Computed values

Within PBEsol, beta-Fe$_{2}$PO$_{5}$ (+2% biaxial strain in the (001) plane, other dimensions held) is found to have a magnetization M of 0.00 μB per atom.

KAgBr2 (P-3m1) (at 3 GPa) was studied in r2SCAN, where its lattice parameter a equals 4.154 Å, its cell length c equals 7.190 Å, its mass density equals 4.741 g/cm^3, its ⟨d$_{NN}$⟩ equals 2.931 Å, its shortest K–neighbor distance in the first coordination shell equals 3.148 Å and its longest K bond length in the first coordination shell equals 3.595 Å.

Within PBEsol, orthorhombic In$_{4}$Te$_{2}$SeS (Fmm2) (+2% biaxial strain in the (010) plane) is found to have a longest Se bond length in the first coordination shell of 2.644 Å and an out-of-plane strain normal to (010) of -1.209 %.

Within r2SCAN, a nanosheet of NbWSe$_{4}$ (on the lattice of NbWS4) is found to have a mean density of states in a window of roughly ±0.2 eV centred on E$_{F}$ of 0.587 states/eV per atom.

Ti3W4 (Fmmm) (-0.8% uniaxial strain along [001]) was studied in PET-MAD-S 1.6 (machine-learned potential), where its atomic volume equals 16.2 Å^3/atom.

Within Tersoff (force field), rhombohedral ordered Ge$_{0.75}$Si$_{0.25}$ (R3m) (-3% biaxial strain in the (10-10) plane, other dimensions held) is found to have a frequency of the lowest Γ-point optical mode (negative values denote imaginary frequencies) of 115.6 cm⁻¹.

TiP (Fm-3m) (started as rocksalt) was studied in PBEsol, where its mass density equals 4.356 g/cm^3, its ⟨d$_{NN}$⟩ equals 2.468 Å, its lattice parameter a equals 4.935 Å and its shortest interatomic distance involving Ti equals 2.468 Å. In the lab, TiP (hexagonal, P63/mmc) shows a density of 4.08 g/cm³ (298 K).

Within rev-vdW-DF2, Sn2CdO3 (P4/nmm) (on the lattice of Sn2ZnO3) is found to have a ⟨d$_{NN}$⟩ of 2.205 Å and an average nearest-neighbor distance at the 4-coordinate Cd site of 2.160 Å.

trigonal TiReS$_{2}$Se$_{2}$ (P3m1) was studied in PBE, where its magnetization M equals 0.08 μB per atom.

Within PBE, corundum-type In$_{2}$O$_{3}$ (R$\bar{3}$c) (+2% biaxial strain in the (0001) plane) (remark: without LO-TO splitting) is found to have a highest-frequency Γ mode without LO–TO splitting of 542 cm⁻¹. As measured, In2O3 (R-3c) has a highest zone-centre phonon of 590 cm⁻¹ (the highest Raman-active mode, of Eg symmetry, at room temperature, by Raman scattering, on a powder).

Within PBEsol, trigonal LaScO$_{3}$ (P3m1) (on the lattice of LaYO3) is found to have a frequency of the lowest Γ-point optical mode (negative values denote imaginary frequencies) of 115.8 cm⁻¹.

Within PBE+D3(BJ), orthorhombic ordered Mg$_{0.75}$Zn$_{0.25}$O (Pmmm) is found to have a CBM effective mass of 0.29 m_0.

Within PET-OMAD-S (machine-learned potential), InBi (Pmmn) is found to have an atomic volume of 28.9 Å^3/atom. Experiment gives InBi (P4/nmm) a volume of 29.88 Å³/atom (diffraction).

Within AM05, trigonal SnZn$_{3}$O$_{4}$ (P3m1) is found to have an atomic volume of 13.3 Å^3/atom.

Within PBE+U, manganite (HMnO$_{2}$) (at 4 GPa) is found to have a magnetization M of 0.00 μB per atom.

Within r2SCAN, cubic ZrVMnOs (F$\bar{4}$3m) is found to have a calculated energy band gap of 0.00 eV.